DFT results

We ran PW91 on Cu₂SSe [P3m1] (-2.25% biaxial strain in the (0001) plane) and found that its volume per atom is 18.2 A^3/atom. When CdZnS2 [P-4m2] is calculated with DFT (PBE), the volume per atom is 22.9 A^3/atom. We ran DFT (PBE) on TiZr₂NbSi₈ [Pmm2] and found that its volume per atom is 15.7 A^3/atom. We ran revPBE on In6AlSb5As2 [R3m] and found that its volume per atom is 34.8 A^3/atom. When BaSnO₂Se [P4/mmm] is calculated with DFT (PBE), the volume per atom is 20.0 A^3/atom. We ran MACE-MPA-0 (machine-learned potential) on Nb₅N₆ [P6₃/mcm] and found that its volume per atom is 11.3 A^3/atom. Measurements on it find a volume of 11.02 Å³/atom (diffraction). We ran WC on NbCo₂Ru [P4/mmm] and found that its volume per atom is 12.6 A^3/atom. When Rb4TiSe4 [P-43m] is calculated with DFT (r2SCAN), the volume per atom is 36.4 A^3/atom. We ran DFT (LDA) on GaBP₂ [P-4m2] and found that its volume per atom is 15.4 A^3/atom. We ran RPBE on MnFePd₆ [P4/mmm] and found that its volume per atom is 15.3 A^3/atom. When In₂GaAl₂As₅ [Imm2] is calculated with DFT (PBEsol), the volume per atom is 24.8 A^3/atom. We ran MACE-MPA-0 (machine-learned potential) on In₃Al₃P₅As [P3m1] and found that its volume per atom is 24.0 A^3/atom. When Ti₂CdC₂ [P4mm] (at 10 GPa) is calculated with PET-MAD-S 1.6 (machine-learned potential), the volume per atom is 14.8 A^3/atom. We ran rigid-ion Morse (force field) on ilmenite-type SnMnO₃ [R-3] (at 2.5 GPa) and found that its volume per atom is 11.9 A^3/atom. When SnMnO3 (R-3) at ambient pressure is measured, the volume is 12.02 Å³/atom (diffraction). We ran MACE-MPA-0 (machine-learned potential) on CoAu₂Ag [Pmm2] (+1.5% biaxial strain in the (001) plane) and found that its volume per atom is 16.7 A^3/atom. When MoSTe [P-3m1] (-1.5% biaxial strain in the (0001) plane) is calculated with PBE+D3(BJ), the volume per atom is 20.1 A^3/atom. We ran PET-OMat-S (machine-learned potential) on Ni2B [I4/mcm] (+2% biaxial strain in the (110) plane) and found that its volume per atom is 9.0 A^3/atom. In experiments on unstrained Ni2B (I4/mcm), the volume is 8.82 Å³/atom (diffraction). We ran DFT (r2SCAN) on Sn [P63/mmc] and found that its volume per atom is 35.3 A^3/atom. Measurements on Sn (I41/amd) find a volume of 27.06 Å³/atom (298 K, diffraction). We ran SevenNet-0 (machine-learned potential) on TiVGe₂ [Pmm2] (remark: doubtful: it relaxed to a cell whose proportions differ from the given one's by over 8%) and found that its volume per atom is 15.8 A^3/atom. When tin dioxide [I4/m] is calculated with SevenNet-0 (machine-learned potential), the volume per atom is 14.2 A^3/atom. In the lab, SnO2 (P42/mnm) shows a volume of 11.92 Å³/atom (diffraction). When bismuth diselenide [C2/m] is calculated with PBE+D3(BJ), the volume per atom is 26.7 A^3/atom. We ran rev-vdW-DF2 on ZrTiS3Se [P3m1] (+1% uniaxial strain along [11-20]) and found that its volume per atom is 21.3 A^3/atom. We ran DFT (PBE) on In₂Ga₃AlN₆ [Pm] and found that its volume per atom is 13.0 A^3/atom. When In₃GaO₆ [R3] (+2.4% biaxial strain in the (0001) plane) is calculated with DFT (PBE), the volume per atom is 12.7 A^3/atom.